With r²SCAN+rVV10, we obtain for Ti3In (space group I4/mmm, no. 139) (remark: doubtful: it includes the strain energy of another functional's geometry) a ΔHf of -0.20 eV atom⁻¹.
Calculations on Zn3CdHg2S6 (space group P1) with r²SCAN yield a ΔHf of -0.70 eV atom⁻¹.
With PET-OMAD-S (machine-learned potential), we obtain for LiScIrSb (space group F-43m, no. 216) a ΔHf of -0.78 eV atom⁻¹.
Calculations on Pd5Sn2 (space group Ibam, no. 72) with PET-OMAD-S (machine-learned potential) yield a ΔHf of -0.52 eV atom⁻¹.
Calculations on ScAl5N6 (space group P31m) with r²SCAN+D3(BJ) yield a ΔHf of -1.69 eV atom⁻¹.
Calculations on Yb2AgAuIn4 (space group Amm2) with HSE yield a ΔHf of -0.48 eV atom⁻¹.
Calculations on La3FeAl3Si2 (space group P-62m) with LDA (remark: doubtful: it includes the strain energy of another functional's geometry) yield a ΔHf of -0.50 eV atom⁻¹.
With LDA, we obtain for USb (space group Fm-3m) a ΔHf of 0.11 eV atom⁻¹. In the lab, it shows a formation enthalpy of -0.7155 eV/atom (298.15 K, National Bureau of Standards selected thermochemical value).
With GGA-PBEsol, we obtain for C4N2H12Br (space group P2_1/c, no. 14) a ΔHf of -0.31 eV atom⁻¹.
With rMS-RPBEl, we obtain for Ni5Zn2As (space group I4/mmm, no. 139) (remark: doubtful: it includes the strain energy of another functional's geometry) a ΔHf of -0.20 eV atom⁻¹.
Calculations on KSrRhH6 (space group F-43m, no. 216) with mBEEF (remark: doubtful: it includes the strain energy of another functional's geometry) yield a ΔHf of -0.57 eV atom⁻¹.
Calculations on LiBa5Nb4O15 (space group R-3m) with HSE yield a ΔHf of -2.95 eV atom⁻¹.
Calculations on Mg2Y2Rh4Sn3Si (space group Cm, no. 8) with PET-OMat-S (machine-learned potential) yield a ΔHf of -0.72 eV atom⁻¹.
With GGA-PBEsol, we obtain for CaMgLa4Zn6 (space group I4/mmm) a ΔHf of -0.23 eV atom⁻¹.
Calculations on Zr2NbBi (space group P4/mmm, no. 123) with r²SCAN yield a ΔHf of -0.25 eV atom⁻¹.
Calculations on Sc8P4SeS3 (space group Fmm2) with HSE yield a ΔHf of -1.91 eV atom⁻¹.
With GGA-PBEsol, we obtain for TaRh6Pt5 (space group Cmmm, no. 65) a ΔHf of -0.26 eV atom⁻¹.
Calculations on Ta4Ti3C7 (space group R3m) with vdW-DF2 (remark: doubtful: it includes the strain energy of another functional's geometry) yield a ΔHf of -0.72 eV atom⁻¹.
With PET-OMat-S (machine-learned potential), we obtain for Co2AgCu (space group R-3m, no. 166) a ΔHf of 0.33 eV atom⁻¹.
With rev-vdW-DF2, we obtain for ordered WSe0.75Te1.25 (space group Cm, no. 8) a ΔHf of -0.22 eV atom⁻¹.
Calculations on HfTi2VSe8 (space group P2/m) with BEEF-vdW (remark: doubtful: it includes the strain energy of another functional's geometry) yield a ΔHf of -1.01 eV atom⁻¹.
With MACE-MPA-0 (machine-learned potential), we obtain for La2Ta2O5Se2 (space group I4/mmm) a ΔHf of -2.72 eV atom⁻¹.
With MS-PBEl, we obtain for ordered In0.75Al0.25P (space group R-3m, no. 166) (remark: doubtful: it includes the strain energy of another functional's geometry) a ΔHf of -0.02 eV atom⁻¹.
Calculations on PtAu3B4 (space group C222) with r²SCAN yield a ΔHf of 0.34 eV atom⁻¹.
Calculations on Y2Ir6AlB3 (space group P-6m2, no. 187) with PET-OMat-S (machine-learned potential) yield a ΔHf of -0.67 eV atom⁻¹.
Calculations on ZrNbIr10 (space group C2/m) with HSE yield a ΔHf of -0.50 eV atom⁻¹.
Calculations on Y4CoPd (space group C2/c, no. 15) with MACE-MPA-0 (machine-learned potential) yield a ΔHf of -0.36 eV atom⁻¹.
With TM, we obtain for Li8Be4SnGe3 (space group P-43m) a ΔHf of -0.22 eV atom⁻¹.
With r²SCAN, we obtain for LiCuIn4P2S4 (space group Pmn2_1, no. 31) a ΔHf of -0.71 eV atom⁻¹.
Calculations on YWN3 (space group C2/c, no. 15) with rSCAN (remark: doubtful: it includes the strain energy of another functional's geometry) yield a ΔHf of -1.23 eV atom⁻¹.
Calculations on BaZnCl4 (space group Pbcn, no. 60) with r²SCAN+D4 yield a ΔHf of -2.22 eV atom⁻¹.
Calculations on B5As3Sb2 (space group C2, no. 5) with GGA-PBEsol yield a ΔHf of 0.15 eV atom⁻¹.